First-principles data

With TPSSh, we obtain for Li2ZnGeS4 (Ama2) a theoretical VBM–CBM gap of 3.49 eV. In experiments on Li2ZnGeS4 (β, monoclinic, Pc), the band gap is 3.49 eV. Calculations on rubidium niobate (RbNbO$_{3}$) (#160) (lattice fixed to that of KNbO$_{3}$) with r²SCAN yield an elastic constant C$_{33}$ of 273.7 GPa, an elastic constant C$_{44}$ of 41.32 GPa, a Voigt-Reuss-Hill Poisson ratio ν$_{VRH}$ of 0.337, a polycrystalline longitudinal sound velocity of 6.164 km/s, a polycrystalline transverse sound velocity of 3.058 km/s and a Debye temperature from elastic wave velocities of 434.5 K. With r²SCAN, we obtain for yttrium dicarbide (YC$_{2}$) (#15) a V/N of 14.1 Å^3/atom. Experiment gives YC2 (I4/mmm) a volume of 13.95 Å³/atom (diffraction). With PBEsol+SOC, we obtain for USbTe (#129) an electronic DOS in a window of about ±0.2 eV centered on the Fermi energy of 1.770 states/eV per atom, a maximum local spin moment of 1.968 Bohr magnetons and a maximum magnitude of the site-projected orbital moment of 2.945 Bohr magnetons. When it is measured, the ordered moment is 1.93 μB (tetragonal P4/nmm, single crystal, for U, magnetization). Calculations on stishovite (silicon(IV) oxide) (#136) with HSE06 yield a crystallographic density D$_{x}$ of 4.290 g/cm3, a mean nearest-neighbour (NN) spacing of 1.756 Å, a unit cell dimension a of 4.180 Å, a c lattice constant of 2.662 Å and a shortest Si–X distance (X any atom) of 1.756 Å. Measurements on it find a density of 4.3 g/cm³ (stishovite) and a = 4.18, c = 2.65 Å (stishovite, 298 K). With MVS, we obtain for Ga$_{6}$PAs$_{5}$ (#5) (+3% [100] uniaxial strain, lateral dimensions fixed) a theoretical minimum direct band gap of 1.973 eV. With r²SCAN, we obtain for LaCoPtSi$_{2}$ (#129) a polycrystalline transverse sound velocity of 2.701 km/s and a Debye temperature from elastic wave velocities of 347.7 K. With GAM, we obtain for Ge2MoTe4 (C2/m) an electronic DOS in a window of about ±0.2 eV centered on the Fermi energy of 0.437 states/eV per atom. With PBEsol, we obtain for Ba4ZrAgO8 (Cmmm) an E$_{f}$ of -2.44 eV atom⁻¹. Calculations on Hf$_{2}$ZrO (#9) with r²SCAN+D3(BJ) yield an E$_{f}$ of -1.51 eV atom⁻¹. Calculations on Au2ZnIn3 (Pn-3m) (on the lattice of Au2Al3Zn) with MACE-MPA-0 (machine-learned potential) yield a polycrystalline longitudinal sound velocity of 4.366 km/s, a polycrystalline transverse sound velocity of 1.044 km/s and a Debye temperature from elastic wave velocities of 133.7 K. Calculations on pyrochlore Bi2Sn2O7 (Fd-3m) (+2% biaxial strain in the (110) plane) with HLE16 (remark: doubtful) yield a m$_{h}$* (harmonic average over directions) of 4.337 mₑ. Calculations on KZnCoH$_{6}$ (#149) with r²SCAN yield a theoretical VBM–CBM gap of 2.02 eV. Calculations on C$_{7}$H$_{7}$N$_{5}$O$_{2}$S (#2) with HSEsol yield a theoretical VBM–CBM gap of 4.79 eV. With AM05, we obtain for NaAgI$_{6}$ (#2) ((001) biaxial strain, ε$_{∥}$ = +1.5%, ε$_{⊥}$ = 0) (remark: doubtful: it relaxed to a cell whose proportions differ from the given one's by over 8%) a m$_{h}$* (harmonic average over directions) of 0.250 mₑ, an energy relative to the unstrained structure of 1.579 meV per atom and a mean in-plane stress (negative in compression) of 0.390 GPa. With SCAN+rVV10, we obtain for CuZn (Pmmn) (remark: doubtful) a mean Fermi velocity ⟨v$_{F}$⟩ of 11.63 10⁵ m/s. Calculations on MgZnS$_{2}$ (#26) (uniaxially strained by -3.6% along [010]) with PBEsol yield an effective mass of electrons of 0.22 mₑ. Calculations on Ba2RuCoO6 (Fm-3m) with r²SCAN yield a net magnetic moment μ of 0.69 μB/atom. With PBEsol, we obtain for LiYbSe$_{2}$ (#166) an effective mass of electrons of 0.38 mₑ. With MACE-MPA-0 (machine-learned potential), we obtain for Cr$_{4}$Fe (#87) a lowest optical-branch frequency at the BZ center (negative for an imaginary mode) of 133.2 cm^-1. With r²SCAN+rVV10, we obtain for PbNbO$_{3}$ (#221) (lattice fixed to that of PbTiO$_{3}$) an optical reflectivity at a wavelength of 589 nm of 67.19 %, a refractive index at a wavelength of 589 nm of 0.350, an absorption index k at 589 nm of 1.563, a refractive index at a wavelength of 193 nm of 2.509 and an absorption index k at 193 nm of 1.739. Calculations on BeHg$_{2}$Zn$_{2}$S$_{5}$ (#20) with PBEsol yield a V/N of 20.3 Å^3/atom. Calculations on PbSnS$_{2}$ (#38) with rev-vdW-DF2 yield a V/N of 25.0 Å^3/atom. With vdW-DF2, we obtain for Fe$_{2}$CoNi (#139) an E$_{f}$ of -0.01 eV atom⁻¹. Calculations on Fe$_{7}$Al (#139) ((001) in-plane biaxial strain of +1.2%) with PBEsol yield an energy relative to the unstrained structure of 2.196 meV per atom and a mean in-plane stress (negative in compression) of 2.353 GPa. With HSEsol, we obtain for D022 VAl3 (I4/mmm) (+1% biaxial strain in the (110) plane) a theoretical VBM–CBM gap of 0.00 eV. Calculations on dimagnesium titanate (Mg$_{2}$TiO$_{4}$) (#74) ((010) in-plane biaxial strain of -0.8%) with HSE06 yield a V/N of 10.5 Å^3/atom. Calculations on Nb$_{2}$MnSe$_{4}$ (#12) (spin polarisation off) with r²SCAN yield an electronic DOS in a window of about ±0.4 eV centered on the Fermi energy of 0.685 states/eV per atom. Calculations on Ta$_{2}$PdS$_{6}$ (#12) ((100) in-plane biaxial strain of +2%) with HSEsol yield a theoretical VBM–CBM gap of 0.42 eV. In the lab, Ta2PdS6 (C2/m) shows a band gap of 0.82 eV (nanostructure, 3 layers). With SOGGA, we obtain for MgCdTe$_{2}$ (#38) (+3% [010] uniaxial strain, lateral dimensions fixed) a theoretical VBM–CBM gap of 1.39 eV. Calculations on Ba3Lu2Se6 (I4/mmm) with PBEsol yield an E$_{f}$ of -1.89 eV atom⁻¹. With HSE06, we obtain for Pb5SnSe6 (P-3m1) (+1% biaxial strain in the (11-20) plane) a unit cell dimension a of 4.366 Å, a c lattice constant of 21.51 Å, a crystallographic density D$_{x}$ of 7.681 g/cm3, a mean nearest-neighbour (NN) spacing of 3.069 Å, a minimum distance from Sn to its nearest neighbors of 3.028 Å and a distance from tin to the furthest atom in its first coordination sphere of 3.056 Å.